Simulation summary

Q: What does DFT (r2SCAN) give for a (011) slab of orthorhombic dimanganese boride in Fddd, No. 70?
A: The surface energy σ is 2.4 J/m².

Task: estimate the DFT (r2SCAN) result for Y2SiTe in R-3m, No. 166.
Answer: shear elastic modulus 42 GPa and Young's modulus (Y) 103 GPa

Task: estimate the DFT (r2SCAN) result for Ni6AlGe in Fm-3m.
Answer: mass per unit volume 8.53 g/cc, energy relative to the most stable decomposition products 9 meV atom⁻¹, cohesive energy Ec 4.75 eV per atom and N(EF) 0.65 per eV per atom

Task: estimate the DFT (r2SCAN) result for the (10-10) surface of AlIr2O6 in P321.
Answer: electron work function 6.2 eV

Q: What does SCAN give for scheelite-type zirconium orthosilicate?
A: The mass per unit volume is 5.16 g/cc.
As measured, it has a density of 5.19 g/cm³ (scheelite type).

Task: estimate the DFT (r2SCAN) result for a (100) slab of cubic perovskite SrNbO3.
Answer: surface energy σ 1.3 J/m²

Q: What does DFT (r2SCAN) give for Ba3AlO in Pm-3m, No. 221?
A: The shear elastic modulus is 17 GPa and the Young's modulus (Y) is 43 GPa.

Task: estimate the hybrid DFT (HSE06) result for Bi2SeS2 in R-3m.
Answer: computed bandgap energy 1.2 eV

Task: estimate the r²SCAN+rVV10 result for a (103) slab of chalcopyrite cadmium tin arsenide in I-42d, No. 122.
Answer: surface energy σ 0.7 J/m²

Task: estimate the PBEsol+DMFT at 600 K, paramagnetic result for copper metasilicate in Pmma, No. 51 (double counting: following, bands: pbesol, kelvin: 600).
Answer: largest long-time local moment (z component, paramagnetic DMFT) 0.87 Bohr magnetons and maximum DMFT instantaneous local moment √⟨m_z²⟩ 0.94 Bohr magnetons

Q: What does DFT (r2SCAN) give for KSbTeO6 in P-31c, No. 163?
A: The mass per unit volume is 4.48 g/cc, the energy relative to the most stable decomposition products is -77 meV atom⁻¹ and the cohesive energy Ec is 4.02 eV per atom.

Task: estimate the r²SCAN+rVV10 result for a (112) slab of BaCaTe4 in P4/nbm, No. 125.
Answer: surface energy σ 0.5 J/m²

Q: What does hybrid DFT (HSE06) give for In2GeSe in I-42d?
A: The computed bandgap energy is 0.5 eV.

Task: estimate the diffusion Monte Carlo on cohesion (with LDA's fixed nodes) result for Ca2As3 in P2/c.
Answer: DMC cohesive energy 3.42 eV per atom

Q: What does r²SCAN+rVV10 give for CaMg in Pm-3m, No. 221?
A: The computed bandgap energy is 0.0 eV.

Q: What does DFT (r2SCAN) give for the (105) surface of ScTi4N5 in Immm?
A: The surface energy σ is 1.5 J/m².

Task: estimate the DFT (r2SCAN) result for a (103) slab of BaLaMgRuO6 in I-4, No. 82.
Answer: surface energy σ 1.4 J/m²

Q: What does DFT (r2SCAN) give for Fe13Ge2 in P-1?
A: The V/N is 12 Å3/atom.

Task: estimate the DFT (r2SCAN) result for potassium chlorate(VII) in Pnma, No. 62.
Answer: V/N 15 Å3/atom
Measurements on it find a volume of 14.80 Å³/atom (120 K, diffraction).

Q: What does the RPA on formation and cohesion (on r²SCAN's orbitals) give for TiNiAs in Pnma?
A: The E_coh (RPA) is 4.68 eV per atom.

Task: estimate the DFT (r2SCAN) result for YCrN2 in Pnma, No. 62.
Answer: mass per unit volume 6.09 g/cc, energy relative to the most stable decomposition products 95 meV atom⁻¹, cohesive energy Ec 5.61 eV per atom and N(EF) 0.24 per eV per atom

Task: estimate the DFT (r2SCAN) result for Ta2CoB2 in P4/mbm (remark: the magnetic order is undecided).
Answer: net spin moment 0.0 μ_B/atom

Task: estimate the DFT (r2SCAN) result for LuTi2N in Cmmm, No. 65.
Answer: shear elastic modulus 76 GPa and Young's modulus (Y) 188 GPa

Task: estimate the DFT (r2SCAN) result for LaMnSi in P4/nmm, No. 129.
Answer: largest local moment 3.64 Bohr magnetons and energy advantage of parallel spin alignment over the best alternative arrangement -146 meV per magnetic atom
In the lab, it shows an ordered moment of 3.27 μB (powder, for Mn, 1.4 K, neutron diffraction).